Simulation summary

Compound & Space group & System & expt. & Theory & Remark & Result \\
\hline
SrGaB2S6 & R-3 & - & - & rVV10 & - & density of electronic states g(E) within roughly 0.4 eV on either side of the Fermi level 0.652 states/eV per atom \\
Mg3HgS4 & P-43m & -1.5% uniaxial strain along [001] & - & r2SCAN meta-GGA & - & ρ_calc 3.576 g/cc; ⟨d_NN⟩ 2.461 Å; d_min(Mg–first shell) 2.445 Å; longest Mg–neighbour distance in the first coordination sphere 2.445 Å; average strain perpendicular to the loading direction 0.628 % \\
Ba2AuSi & R3m & - & - & OFR2 & - & atomic volume 38.0 Å^3/atom \\
double perovskite Ba2InSbO6 & - & - & - & SevenNet-0 (machine-learned potential) & - & E_form -2.18 eV per atom \\
MnZnS2 & P-4m2 & at the lattice parameters of MnZnSe2 & - & PBEsol+DMFT & - & calculated energy gap 1.78 eV \\
Cs3PS3 & R3m & -0.75% uniaxial strain parallel to [1-100] & - & TM & - & E(ε) − E(0) 0.149 meV per atom; applied uniaxial stress (σ > 0 for tension) -0.168 GPa \\
CsN3 & R-3m & - & CsN3 (I4/mcm): formation enthalpy = -0.0257 eV/atom & PET-OMAD-S (machine-learned potential) & - & E_form -0.26 eV per atom \\
Sr6S5Se & C2/m & +0.75% equibiaxial strain in (001) & - & GGA-PBEsol & without LO-TO splitting & ω_max(Γ) 233 cm-1 \\
ZrVB4 & P6/mmm & - & - & GGA-PBEsol & - & ρ_ph(300 K) in the ab plane 7.429 micro-ohm cm; c-axis electron-phonon resistivity at 300 K 10.66 micro-ohm cm; electron-phonon coupling strength λ 0.322; average distance an electron travels between collisions at 300 K 12.28 nm \\
zinc-blende HgTe & - & P = 6 GPa & HgTe (F-43m) at ambient pressure: volume = 34.01 Å³/atom (diffraction) & DFT-LDA & - & atomic volume 30.5 Å^3/atom \\
TiTeSe2S2 & P-1 & +3.6% equibiaxial strain in (100) & - & HSE03 & - & calculated minimum direct band gap 0.623 eV \\
AuSnSb & P3m1 & - & - & HSE12s & - & lowest ω_opt(Γ) (< 0 if imaginary) 81.71 cm-1 \\
ScInN2 & R-3m & P = 5 GPa & - & r2SCAN meta-GGA & - & atomic volume 11.8 Å^3/atom \\
Zr4LiCu & Cmmm & - & - & GGA-PBEsol & - & lowest ω_opt(Γ) (< 0 if imaginary) 108.5 cm-1 \\
K2PtSe2 & Cmc21 & - & - & r2SCAN meta-GGA & - & lowest ω_opt(Γ) (< 0 if imaginary) 17.03 cm-1; orientationally averaged electronic relative permittivity ε_r,∞ 5.354; isotropically averaged refractive index n(λ → ∞) 2.314 \\
CoPSe & P213 & at the lattice parameters of RhPSe & - & GGA-PBEsol & - & lowest ω_opt(Γ) (< 0 if imaginary) 139.5 cm-1 \\
PbCd3Se4 & Cm & - & - & vdW-DF3-opt2 & - & calculated minimum direct band gap 1.297 eV \\
NaCa2InCl6 & R3 & - & - & r2SCAN meta-GGA & - & atomic volume 28.4 Å^3/atom \\
WGe2 & I4/mmm & +1% uniaxial strain along [110] & - & BLYP & - & atomic volume 16.6 Å^3/atom \\
rock-salt ZnO & Fm-3m & -0.5% uniaxial strain parallel to [001] & ZnO (P63mc): highest zone-centre phonon = 552 cm⁻¹ (the silent B1 mode, at 10 K, by inelastic neutron scattering, on a single crystal) & DFT-LDA & without LO-TO splitting & ω_max(Γ) 263 cm-1 \\
In2Al2AsSb3 & R3m & - & - & r2SCAN+SOC & - & atomic volume 30.5 Å^3/atom \\
Hf2SnS3Se3 & R3 & - & - & DFT-LDA & - & lowest ω_opt(Γ) (< 0 if imaginary) 50.07 cm-1 \\
4H-SnS2 & - & +2% biaxial strain parallel to (0001), zero out-of-plane strain & - & rev-vdW-DF2 & - & E(ε) − E(0) 8.048 meV per atom; average of the two in-plane principal stresses (tension taken as positive) 2.781 GPa \\
Al2BAs3 & P3m1 & +1% equibiaxial strain in (0001) & - & GGA-PBEsol & - & E(ε) − E(0) 1.993 meV per atom; average of the two in-plane principal stresses (tension taken as positive) 1.623 GPa \\